Computed values

According to DFT-r2SCAN, Nb₃K₄SbO₁₂ (No. 8) has a calculated Eg of 2.59 eV.
According to DFT-HSE06, antiperovskite BiSr₃N has a calculated Eg of 0.94 eV. When BiSr3N (Pm-3m) is measured, the optical gap is 0.89 eV (at an unstated temperature, by diffuse reflectance, on a powder).